Simulation summary

As measured, Zr3Fe (Cmcm) has a volume of 20.09 Å³/atom (diffraction). Zr3Fe (space group C2/m) was studied in r2SCAN meta-GGA, where its volume equals 20.2 Å³ per atom. Li2MgCl4 (space group Cmmm) was studied in r2SCAN meta-GGA, where its volume equals 19.5 Å³ per atom. Zn5SbTe3Br (space group P1) was studied in r2SCAN+rVV10, where its volume equals 28.1 Å³ per atom. When LuGa3 (Pm-3m) is measured, the volume is 18.11 Å³/atom (diffraction). Within r2SCANh, LuGa3 (space group Pm-3m) is found to have a volume of 18.0 Å³ per atom. Y3Ag3Sb4 (space group I-43d) was studied in r2SCAN meta-GGA, where its volume equals 24.5 Å³ per atom. RuPS (space group P21/c) was studied in r2SCAN meta-GGA, where its volume equals 15.0 Å³ per atom. CaYSn6 (space group Fm-3m) was studied in r2SCAN meta-GGA, where its volume equals 26.2 Å³ per atom. Within r2SCAN+rVV10, BaIn2Te (space group Cmcm) is found to have a volume of 36.1 Å³ per atom. ZrSnSe3 (space group P21/m) was studied in rev-vdW-DF2, where its volume equals 27.5 Å³ per atom. AlSbO4 (space group I-4) was studied in r2SCAN+rVV10, where its volume equals 18.4 Å³ per atom. Within r2SCAN+rVV10, ThZrBr8 (space group C2) is found to have a volume of 34.5 Å³ per atom. In experiments on TlSbSe2 (Cmmm), the volume is 28.21 Å³/atom (diffraction). TlSbSe2 (space group P63mc) was studied in r2SCAN+rVV10, where its volume equals 28.4 Å³ per atom. Within DFT (PBEsol), NaAlSiS4 (space group I-4) is found to have a volume of 22.1 Å³ per atom. Within r2SCAN+rVV10, Sc2NbVN4 (space group P-6m2) is found to have a volume of 10.2 Å³ per atom. Rb2AuCl6 (space group Cmmm) was studied in rev-vdW-DF2, where its volume equals 31.2 Å³ per atom. Tc3Mn (space group Pm-3m) was studied in r2SCAN meta-GGA, where its volume equals 13.9 Å³ per atom. Within r2SCAN meta-GGA, GeAs (space group I4mm) is found to have a volume of 20.4 Å³ per atom. Measurements on Mg3As2 (Pn-3m) find a volume of 22.70 Å³/atom (diffraction). Mg3As2 (space group R-3c) was studied in r2SCAN meta-GGA, where its volume equals 22.5 Å³ per atom. Within DFT (PBEsol), K3MgGa8 (space group I-4m2) is found to have a volume of 24.9 Å³ per atom. Within DFT (PBE), LuInGa2 (space group P4/mmm) is found to have a volume of 20.7 Å³ per atom. V7CrB8P4 (space group P-6m2) was studied in r2SCAN+rVV10, where its volume equals 9.7 Å³ per atom. Within optB86b-vdW, PbBi2Po2S2 (space group R-3m) is found to have a volume of 30.9 Å³ per atom. In experiments on Cs2HgPdCl6 (I4/mmm), the volume is 30.03 Å³/atom (diffraction). Within HSE06 hybrid DFT, Cs2HgPdCl6 (space group I4/mmm) is found to have a volume of 31.9 Å³ per atom. LiCdVO4 (space group Cmcm) was studied in r2SCAN meta-GGA, where its volume equals 12.3 Å³ per atom. Within r2SCAN+rVV10, BaPtBi (space group P-6m2) is found to have a volume of 30.7 Å³ per atom. Within r2SCAN+rVV10, BaPtAs (space group P63/mmc) is found to have a volume of 25.6 Å³ per atom. Within r2SCAN meta-GGA, ordered CuGa0.5Al0.5Se2 (space group I-4) is found to have a volume of 21.7 Å³ per atom. Within r2SCAN+rVV10, NbOBrCl (space group C2) is found to have a volume of 21.8 Å³ per atom. Within r2SCAN meta-GGA, GaSi2As (space group I-42d) is found to have a volume of 21.5 Å³ per atom. Within r2SCAN+rVV10, Li3NbOCl5 (space group Cmmm) is found to have a volume of 18.4 Å³ per atom. SrSbS2Cl (space group Pnma) was studied in r2SCAN meta-GGA, where its volume equals 26.9 Å³ per atom. Within r2SCAN meta-GGA, Y4MgAg3 (space group Im-3m) is found to have a volume of 24.6 Å³ per atom.